Simulation summary

We ran DFT-PBEsol on the (101) surface of FeIn2Se4 [I-42m] (10.3 Å film) and found that its specific surface energy is 0.45 J m-2.
When YSc$_{2}$InN$_{4}$ [C2/m, no. 12] is calculated with SevenNet-0 (machine-learned potential), the formation energy from the elements is -1.35 eV/atom.
When the (110) surface of FePt5 [P4/mmm] (5.8 Å film) is calculated with DFT-HSE06 (remark: doubtful: it includes the strain energy of another functional's geometry), the specific surface energy is 2.04 J m-2.
We ran PET-OMat-S (machine-learned potential) on W$_{\mathrm{Mo}}$ in MoPd$_{6}$Zn [P4/mmm, no. 123] (1 in 4) and found that its substitution energy E$_{sub}$ is -0.09 eV.
We ran rMS-RPBEl on Mg$_{2}$SeI$_{2}$ [R$\bar{3}$m, no. 166] and found that its calculated energy gap is 3.13 eV.
When neutral antisite vanadium on the Ga sublattice (site 1 of 2) in V$_{12}$Ga$_{3}$Sn [Pmmm, no. 47] (32-atom cell) is calculated with MS-PBEl, the electronic density of states near the Fermi level (within about 0.4 eV) is 1.229 states/eV per atom.
We ran r2SCAN+rVV10 on a (10$\bar{1}$0)-oriented V$_{2}$Fe surface [P$\bar{3}$m1, no. 164] (14.0 Å film) and found that its workfunction is 4.12 eV.
When Cd$_{7}$ZnSe$_{5}$Te$_{3}$ [P3m1, no. 156] is calculated with vdW-DF, the calculated largest gap near E$_{F}$ is 0.229 eV and the calculated electronic gap between occupied and empty levels is 0.229 eV.
When a (100)-oriented CaMnRuGe$_{2}$ surface [I$\bar{4}$m2, no. 119] (4.0 Å film) is calculated with PET-OMat-S (machine-learned potential), the specific surface energy is 1.28 J m-2.
When the (10-10) surface of TiNb2Ru3 [P-3m1] (11.4 Å film) is calculated with DFT-PBEsol, the calculated energy gap is 0.00 eV.
We ran DFT-r2SCAN on a (11$\bar{2}$0)-oriented CoNi$_{2}$Cu surface [R$\bar{3}$m, no. 166] (6.2 Å film) and found that its avg. NN distance r$_{NN}$ is 2.379 angstrom, its z$_{max}$ − z$_{min}$ of the slab's atomic positions is 4.936 angstrom and its shortest interatomic distance is 2.325 angstrom.
When neutral O$_{\mathrm{i}}$ in LaTl$_{5}$S$_{4}$ [P$\bar{1}$, no. 2] (30-atom cell, from the pure elements) is calculated with MACE-MPA-0 (machine-learned potential), the E$_{f}$ is -0.65 eV.
We ran DFT-r2SCAN on Si$_{\mathrm{Ga}}$ (site 2 of 3) in Ga$_{3}$Al$_{5}$Sb$_{8}$ [R3m, no. 160] (16.7% Si) and found that its a is 4.379 angstrom, its c-axis lattice parameter is 84.60 angstrom, its mean dopant–neighbour distance over the 4 closest atoms is 2.607 angstrom and its volumetric strain based on volume per atom is 0.113 %.
We ran PET-MAD-S 1.6 (machine-learned potential) on Hf$_{2}$TiVTa$_{4}$Ge$_{4}$ [Amm2, no. 38] and found that its formation energy from the elements is -0.47 eV/atom.
When a (0001)-oriented IrAl$_{3}$ surface [P6$_{3}$/mmc, no. 194] (7.7 Å film) is calculated with DFT-PBEsol, the electronic density of states near the Fermi level (within about 0.2 eV) is 0.657 states/eV per atom.
When N substituting for C in Si5C [Cmc21] (1 in 6) is calculated with vdW-DF-cx (remark: doubtful: it includes the strain energy of another functional's geometry), the substitution energy E$_{sub}$ is -1.49 eV.
We ran HISS on a (001)-oriented InNbO$_{4}$ surface [C2/m, no. 12] (13.3 Å film) and found that its CBM depth below vacuum is 4.78 eV.
When a (11$\bar{2}$0)-oriented SrCuGe surface [P$\bar{6}$m2, no. 187] (12.5 Å film) is calculated with r2SCAN+D3(BJ)+SOC, the calculated energy gap is 0.00 eV.
When a neutral Sb vacancy (site 3 of 3) in In8P3As2Sb3 [Cm] (48-atom cell) is calculated with DFT-HSE06, the calculated electronic gap between occupied and empty levels is 0.000 eV, the net μ$_{spin}$ per cell is 1 Bohr magnetons and the largest atomic spin magnetic moment is 0.094 Bohr magnetons.
We ran DFT-HSE06 on NaMnO$_{4}$ [P2$_{1}$/c, no. 14] and found that its a is 6.049 angstrom, its unit-cell edge length b is 8.616 angstrom, its c-axis lattice parameter is 8.802 angstrom and its conventional unit-cell parameter β is 126.9 degrees. In experiments on it, a = 5.73 Å (single crystal, single-crystal X-ray diffraction, on the paper's own axes).
We ran DFT-PBEsol on Sn substituting for Si in SiC2N4 [Pn-3m] (12.5% Sn) and found that its mean dopant–neighbour distance over the 4 closest atoms is 2.001 angstrom and its volumetric strain based on volume per atom is -1.978 %.
We ran DFT-r2SCAN on a (100)-oriented Hf$_{7}$Zr$_{3}$ surface [Immm, no. 71] (9.6 Å film) and found that its electronic density of states near the Fermi level (within about 0.2 eV) is 1.172 states/eV per atom.
We ran DFT (LDA) on a (001)-cut slab of AuBiTe (about 10 Å thick (on the ordered crystal's own axes)) and found that its electronic density of states near the Fermi level (within about 0.2 eV) is 0.379 states/eV per atom.
We ran DFT-r2SCAN on neutral Mg$_{\mathrm{Ir}}$ (14-fold site) in Mg$_{2}$Ir$_{5}$B$_{2}$As [P4/mbm, no. 127] (40-atom cell) and found that its largest host-atom relaxation distance is 0.123 angstrom.
When InSb$_{5}$Te$_{9}$ [Cm, no. 8] is calculated with rVV10, the cell volume per atom is 33.9 Å³/atom.
When ZrTi$_{2}$V$_{2}$N$_{5}$ [R$\bar{3}$m, no. 166] is calculated with PBEsol+DMFT, the long-time d-shell moment in the paramagnet (maximum over sites) is 0.983 Bohr magnetons and the largest instantaneous d-shell magnetic moment is 2.003 Bohr magnetons.
We ran DFT-PBEsol on a (100)-oriented NbW$_{8}$ surface [I4/mmm, no. 139] (4.8 Å film) and found that its electronic density of states near the Fermi level (within about 0.2 eV) is 1.607 states/eV per atom.
We ran DFT-r2SCAN on a (100)-oriented Y$_{2}$Sc$_{2}$CSb$_{2}$ surface [I4/mmm, no. 139] (6.7 Å film) and found that its specific surface energy is 1.12 J m-2.
When the (11-20) surface of V4ZnAlC2 [P-6m2] (7.2 Å film) is calculated with DFT (LDA), the workfunction is 3.56 eV.
We ran AM05 on Cu$_{3}$NiTe$_{4}$ [P$\bar{4}$3m, no. 215] and found that its electronic density of states near the Fermi level (within about 0.4 eV) is 0.720 states/eV per atom.
When La$_{\mathrm{K}}$ in rhombohedral KNbO$_{3}$ [R3m, no. 160] (1 in 7) is calculated with DFT-r2SCAN, the substitution energy E$_{sub}$ is -3.31 eV.
We ran PET-OMat-S (machine-learned potential) on Ag$_{\mathrm{Mg}}$ (next to 8 Mg and 6 Zn) in Mg$_{4}$Zn$_{3}$ [R$\bar{3}$, no. 148] (1 in 16) and found that its substitution energy E$_{sub}$ is -0.59 eV.